* NbOTi2 (130) (space group Cmmm): r²SCAN surface energy 2.4 J/m2
* NdTmTe3 (space group Pnma): r2SCAN+rVV10 phonon thermal conductivity κ_ph in the direction where it is highest, from the Boltzmann equation with r2SCAN at room temperature 1.35 W m-1 K-1
* I-copper tungsten sulfide (space group I-42m): full matrix elements in PBEsol, on HSE06's bands electron mobility calculated with full electron–phonon matrix elements 47 cm2/V·s
* CdDyKTe3 (space group Cmcm): r2SCAN+rVV10 crystal density 5.74 g/cm³, energy above the convex hull of competing phases 23 meV/atom
* BiCHf2 (space group P6_3/mmc): Ziman's formula (on r2SCAN's electron-phonon coupling, with PBEsol's spin-orbit correction) d ln ρ_e-ph/dT at room temperature (r2SCAN, SOC-corrected where applicable) 0.363 % per K
* AsBa2 (space group I4/mmm): r2SCAN+rVV10 (remark: the magnetic order is undecided) highest magnetic moment on any atom 0.04 μB, magnetisation μ_0M 0.01 T, absolute spin polarisation at the Fermi level 2 %
* Ho5Tl4 (space group P6_3/mcm): r2SCAN+rVV10 enthalpy of formation -0.5 eV per atom
* Ba2Ga (space group I4/mmm): linear response in r2SCAN r2SCAN e-ph coupling parameter λ (incl. SOC correction, if any) 0.41
* CaGeMgO4 (space group Pnma): HSE06 volume 13 Å³/atom
* Cl3Cs (space group Pnma): a calculation of effective masses (r2SCAN on HSE06's structure, without spin-orbit coupling) (remark: or more) m*_e along the heaviest axis 50 m0, hole effective mass in the heaviest direction 50 m0
* Al15La2Mg2 (01-12) (space group R-3m): r²SCAN vacuum work function 3.9 eV
* Mg5Te4S (space group I-4m2): AMSET without the carriers' screening of phonons (r2SCAN's bands fitted to HSE06's, with spin-orbit coupling) relative contribution of polar optical phonons to electron scattering in the pure crystal at 600 K 96 %, ratio of the maximum n-type power factor along the best axis to the worst-axis power factor at the same carrier concentration (AMSET, 600 K) 1.8, maximum n-type power factor along the best axis at 600 K (AMSET) 2.7 μW/(cm K²), electrical conductivity σ calculated with AMSET for 10¹⁹ cm⁻³ electron doping at 600 K 53 S/cm, electron drift mobility μ computed using AMSET at a carrier density of 10¹⁹ cm⁻³ and 600 K 33 cm2/V·s
* In3Te2 (space group R-3m): r²SCAN enthalpy of formation -0.2 eV per atom
* KMnNaO2 (space group C2/m): r2SCAN+U B_0 42 GPa
* Sr6SnO8 (space group Fm-3m): Boltzmann equation in the hybrid HSE06 wave-like tunneling fraction of κ_L at room temperature from the Boltzmann transport equation with HSE06 6.92 %, ratio of largest to smallest principal lattice thermal conductivity at room temperature from the phonon Boltzmann equation at the HSE06 level 1.00, lowest principal lattice thermal conductivity κ_lat at room temperature with the HSE06 hybrid functional 5.04 W m-1 K-1, average phonon broadening relative to mode frequency at room temperature from the BTE with the HSE06 hybrid functional 2.80 %, average lattice thermal conductivity at room temperature from the Boltzmann transport equation (HSE06) 5.04 W m-1 K-1
* B6MoTi2 (space group P6/mmm): r²SCAN volume 9 Å³/atom
* Zn2NI (space group Pnma): r2SCAN+rVV10 enthalpy of formation -0.3 eV per atom
* Ca2CdP2 (space group Cmc2_1): HSE06 computed minimum direct band gap 2.03 eV, computed E_g^SOC 2.02 eV, crystal density 3.54 g/cm³, energy above the convex hull of competing phases -43 meV/atom; vs measured: optical gap = 1.98 eV (at an unstated temperature, by optical measurements)
* Mo6NdTe8 (space group R-3): r2SCAN+rVV10 volume 25 Å³/atom
* Ga2Sc7Te2 (space group C2/m): r2SCAN+rVV10 crystal density 4.77 g/cm³, energy above the convex hull of competing phases 26 meV/atom, atomization energy per atom 4.49 eV per atom, density of states at the Fermi level 0.75 per eV per atom
* InAlSeS2 (space group Cmc21): DD-RSH-CAM with spin-orbit coupling computed bandgap 3.1 eV
* NdScSi (space group I4/mmm): r²SCAN volume 24 Å³/atom
* Ba4Hf3O10 (space group I4/mmm): G0W0 with spin-orbit coupling computed bandgap 5.7 eV
* ordered Hg0.25Zn0.75Se (space group Pmn2_1): HSE06 computed bandgap 1.7 eV